Computed values

lanarkite (Pb2SO5), -3% uniaxial deformation along [010]; PBE; strain energy per atom 2.645 meV per atom; axial stress under uniaxial loading (tensile positive) -1.735 GPa
orthorhombic NbWTi2O8 [Imm2], +1% uniaxial deformation along [010]; PBE; a 6.731 angstrom; b-axis length 6.854 angstrom; c lattice constant 5.906 angstrom; volumetric mass density 6.100 g cm⁻³; average nearest-neighbor distance 1.991 angstrom; shortest Ti–X distance (X in the first shell) 1.981 angstrom
monoclinic Si3Ge5 [Pm], (010)-plane biaxial strain: -1%; PBEsol; strain energy per atom 2.493 meV per atom; mean in-plane normal stress in the tension-positive convention -1.821 GPa
GeS [R3m], -1.5% biaxial strain in the (0001) plane; PBEsol; strain energy per atom 3.642 meV per atom; mean in-plane normal stress in the tension-positive convention -1.886 GPa
monoclinic Al4P3As [Cm]; PBEsol; compression modulus 83 GPa
orthorhombic TaNbW2O8 [Cmm2], (010)-plane biaxial strain: +2%; r2SCAN (remark: doubtful: the cells may differ in a second way, such as a distortion that only some of them made, so their differences needn't come from the stated change); average volume per atom 11.8 Å³/atom
triclinic Ca3Mn2TiO8 [P1]; PBE+U; net spin moment 0.29 μ_B/atom
La2C3 [I-43d]; r2SCAN; a 8.828 angstrom; volumetric mass density 6.059 g cm⁻³; average nearest-neighbor distance 1.875 angstrom; vs experimental value: a = 8.79 Å (5 K, neutron powder diffraction), density = 6.07 g/cm³ (Pu2C3 type, X-ray)
rhombohedral CdRuP2 [R3m]; PBE; ΔHf 0.06 eV/atom
rhombohedral Ge3Sn3N8 [R-3m]; rSCAN; directionally averaged hole effective mass (harmonic mean) 0.706 m_0
tetragonal Li2CdSiS4 [I-4]; WC; calculated minimum vertical band gap 3.117 eV; vs experimental value: Li2CdSiS4 (orthorhombic, Pmn21): band gap = 3.76 eV
PtAg2Au3 [P4mm], on the lattice of PtAg2Cu3; PBE; DOS at the Fermi level 0.253 states/eV per atom
ZrS2, 2D sheet; GFN1-xTB (tight binding); lowest zone-centre optic mode frequency (negative when imaginary) 124.0 cm-1
rhombohedral BeZn3Se4 [R3m]; PBEsol; volumetric mass density 5.138 g cm⁻³; average nearest-neighbor distance 2.357 angstrom; a 3.901 angstrom; c lattice constant 38.34 angstrom; mean bond length between the Se site and its 4 nearest neighbours 2.393 angstrom
monoclinic HfSi2N4 [Cc], external pressure of 6 GPa; PBEsol; average volume per atom 10.3 Å³/atom
WS2, 2D sheet, uniaxial ε = +1% along the shortest lattice translation; optB88-vdW (remark: without LO-TO splitting); ω_max(Γ) 420 cm-1